{"formula": "WGe2", "sg": "Pnma", "case": "element: Ge", "xc": "PBEsol, harmonic", "single-axis r.m.s. vibration amplitude of germanium at 298 K calculated with the PBEsol functional [angstrom]": 0.061}
{"formula": "Ca2(CO3)F2", "sg": "Pbcn", "xc": "r²SCAN", "ρ_calc [g cm⁻³]": 3.17, "signed distance to the hull of all other phases (positive above) [meV per atom]": 10, "cohesive energy per atom [eV atom⁻¹]": 5.86, "experimental value": "density = 3.126 g/cm³ (brenkite, calculated from X-ray cell)"}
{"formula": "WPt", "sg": "Pmma", "xc": "r²SCAN", "ρ_calc [g cm⁻³]": 20.63, "cohesive energy per atom [eV atom⁻¹]": 7.07, "N(EF) [per eV per atom]": 0.595}
{"formula": "ScPtBi", "sg": "F-43m", "xc": "r²SCAN", "ΔHf [eV atom⁻¹]": -1.1}
{"formula": "Li5BiO5", "sg": "P-1", "xc": "r²SCAN", "ΔHf [eV atom⁻¹]": -1.8}
{"formula": "Sn12As2P7", "sg": "P-3m1", "xc": "r²SCAN", "integrated solar absorptance A_sol of an optically flat surface [%]": 31, "plasmonic figure of merit −ε′/ε″ at 633 nm": 0.14, "reflectance at 633 nm [%]": 68, "visible light transmittance of a film 10 nm thick [%]": 9, "difference in reflectivity between polarization directions at a wavelength of 633 nm [points]": 1, "Ep,mid/Ep,max of the three principal plasma energies": 1}
{"formula": "full-Heusler LiIrGa2", "xc": "GGA-PBEsol", "electron-phonon resistivity at 300 K [μΩ-cm]": 17}
{"formula": "Cs2PdSe2", "sg": "Immm", "xc": "evGW0", "theoretical band gap Eg [eV]": 2.4}
{"formula": "Li2Cd2Zn", "sg": "P4/m", "xc": "r²SCAN", "ΔHf [eV atom⁻¹]": -0.2}
{"formula": "Na2ZrF6", "sg": "P-31m", "xc": "r2SCAN, of the electrons alone, at long wavelengths", "index of refraction (n)": 1.426, "linear birefringence": 0.005}
{"formula": "Zr2AsTe2", "sg": "R-3m", "xc": "r2SCAN+rVV10", "signed spin polarisation of the current (majority +, minority −) [%]": 0.0, "Fermi velocity (RMS average) [10⁵ m/s]": 6.30, "lowest intraband plasma frequency over all polarization directions [eV]": 1.85, "resistivity × mean free path (ρλ) [10⁻¹⁶ Ω m²]": 24.1, "ρλ figure of merit along the optimum axis [10⁻¹⁶ Ω m²]": 17.6, "ρ × λ (worst-case axis) [10⁻¹⁶ Ω m²]": 91.2}
{"formula": "SrTlPb", "sg": "P6_3/mmc", "xc": "r²SCAN", "cell volume per atom [Å³/atom]": 33}
{"formula": "SrNbO3F", "sg": "Cmc2_1", "xc": "GGA-PBEsol", "ρ_calc [g cm⁻³]": 4.82}
{"formula": "CsCaSb", "sg": "P4/nmm", "xc": "r2SCAN+rVV10", "net magnetic moment μ [μB per atom]": 0.0}
{"formula": "BiF3", "sg": "R-3", "xc": "r2SCAN+rVV10", "cell volume per atom [Å³/atom]": 15, "experimental value": "BiF3 (Fm-3m): volume = 12.09 Å³/atom (295 K, diffraction)"}
{"formula": "CaLaH5", "sg": "R3m", "xc": "GGA-PBEsol", "net magnetic moment μ [μB per atom]": 0.0}
{"formula": "CaZr(BO3)2", "sg": "R-3c", "xc": "HSE", "theoretical band gap Eg [eV]": 6.3}
{"formula": "BaTm2Se4", "sg": "Pnma", "xc": "r2SCAN+rVV10", "r2SCAN BTE mean free path Λ50 at 50% thermal conductivity accumulation at 300 K [nm]": 28.2, "isotopically pure average lattice thermal conductivity at 300 K (r2SCAN, BTE) [W/(m·K)]": 2.59, "four-phonon scattering fraction for heat-carrying modes at 300 K from the Boltzmann transport equation with r2SCAN [%]": 5, "largest principal value of the r2SCAN BTE lattice thermal conductivity tensor at 300 K [W/(m·K)]": 3.91}
{"formula": "LaCu2", "sg": "P6/mmm", "xc": "isotropic Eliashberg theory in PBEsol", "isotropic Eliashberg Tc [K]": 0.2}
{"formula": "Na2MgSnS4", "sg": "P2/m", "xc": "r²SCAN", "cell volume per atom [Å³/atom]": 20}
{"formula": "ZrVO3(PO4)", "sg": "R-3", "xc": "r²SCAN", "electronic contribution to the dielectric constant": 3.41, "min. optical phonon freq. [cm-1]": 14, "ω_max(Γ) with LO–TO splitting [cm-1]": 1220, "max. principal BEC of Zr [e]": 7.67, "highest principal index of refraction": 1.85}
{"formula": "Ba2CuPdF2", "sg": "R3m", "xc": "GGA-PBEsol", "electron-phonon resistivity at 300 K [μΩ-cm]": 19}
{"formula": "Sr8Cu3In4N5", "sg": "Immm", "xc": "r2SCAN+rVV10", "ΔHf [eV atom⁻¹]": -0.7}
{"formula": "Zn2P2Se6", "sg": "C2/m", "xc": "a calculation of effective masses (r2SCAN on HSE06+D3's structure, without spin-orbit coupling)", "direction-averaged hole mass [m₀]": 0.58, "DOS effective mass of electrons mde [m₀]": 0.35, "smallest principal value of the conduction-band effective mass tensor [m₀]": 0.21, "heaviest principal electron mass [m₀]": 0.68, "interband spacing to the next-higher band at the electron band edge [eV]": 0.96, "hole DOS mass [m₀]": 1.18}
{"formula": "Ba2PoO4", "sg": "I4/mmm", "xc": "r2SCAN+rVV10", "net magnetic moment μ [μB per atom]": 0.0}
{"formula": "In2Se3", "sg": "R3m", "xc": "HSE06+D3", "cell volume per atom [Å³/atom]": 26, "experimental value": "volume = 27.25 Å³/atom (diffraction)"}
{"formula": "HgScSI", "sg": "Pmmn", "xc": "r2SCAN+D4", "cell volume per atom [Å³/atom]": 31}
{"formula": "chalcopyrite-type AgFeS2", "xc": "r2SCAN, averaged at 300 K", "direction-averaged hole mass [m₀]": 1.09}
{"formula": "CaSbO2I", "sg": "P2_1/m", "xc": "r2SCAN+rVV10", "theoretical min. direct gap [eV]": 3.63}
{"formula": "TeSe", "sg": "P3_221", "case": "gap: HSE06, wavelength: 589, thickness: 500", "xc": "r2SCAN+D4", "theoretical Kane parameter Ep for the transition across the lowest direct bandgap [eV]": 3.31}
{"formula": "delafossite CuScO2", "sg": "R-3m", "xc": "HSE", "theoretical band gap Eg [eV]": 3.6, "experimental value": "optical gap = 3.88 eV (3-layer polytype, powder, UV-vis absorption spectra)"}
{"formula": "Tl3YF6", "sg": "Fm-3m", "xc": "HSE", "ΔHf [eV atom⁻¹]": -2.7}